Calculations on the (001) facet of rutile SnO2 (4.8-Å-thick slab) with vdW-DF-cx yield a calculated energy band gap of 0.52 eV. As measured, SnO2 (P42/mnm) has a band gap of 3.5 eV (n-type electrode).

With DFT-LDA, we obtain for a sheet of tetragonal SnO (1 ML) a calculated energy band gap of 2.94 eV. In experiments on SnO (P4/nmm), the optical gap is 4.2 eV (nanostructure, 1 layer, electron energy-loss onset).

Calculations on a sheet of C (space group R-3m) (1 ML) with r2SCAN+rVV10 yield a calculated energy band gap of 0.00 eV. When C (graphene) is measured, the band gap is 0.0 eV (monolayer, large-area graphene, zero-gap).

Calculations on ordered Si0.5Ge0.5C (space group P-4m2) with PBE0 yield a calculated energy band gap of 3.17 eV.

With DFT (PBE), we obtain for the (10-10) facet of rhenium nitride Re2N (space group P6_3/mmc) (7.4-Å-thick slab) a calculated energy band gap of 0.00 eV.

Calculations on the (11-20) facet of ordered Cd0.5Mg0.5Te (space group P3m1) (9.1-Å-thick slab) with DFT (PBEsol) yield a calculated energy band gap of 2.07 eV.

Calculations on ordered Hf0.5Zr0.5 (space group R-3m) with PW91 yield a calculated energy band gap of 0.00 eV.

Calculations on a sheet of WSSe (space group P-3m1) (3-layer-thick film) with DFT (PBE) yield a calculated energy band gap of 0.89 eV. When WSSe (P3m1) is measured, the optical gap is 1.9 eV (film, 1 layer, 0 K, photoluminescence).

With HSE06@PBE, we obtain for SnGeBi4Te8 (space group Cm) a calculated energy band gap of 0.27 eV.

With PBE+D3(BJ), we obtain for a sheet of Sn2TeSSe2 (space group P2/m) (1 ML) a calculated energy band gap of 0.00 eV.

Calculations on a sheet of ordered Mg0.5Zn0.5Cl2 (space group P2/m) (2-layer-thick film) with HSE06@PBE yield a calculated energy band gap of 5.95 eV.

With HSE06@PBE, we obtain for the (10-10) surface of wurtzite AlAs (space group P63mc) (7.0 Å film) a calculated energy band gap of 2.34 eV. In the lab, bulk AlAs (zincblende, F-43m) shows a band gap of 2.15 eV (300 K, indirect).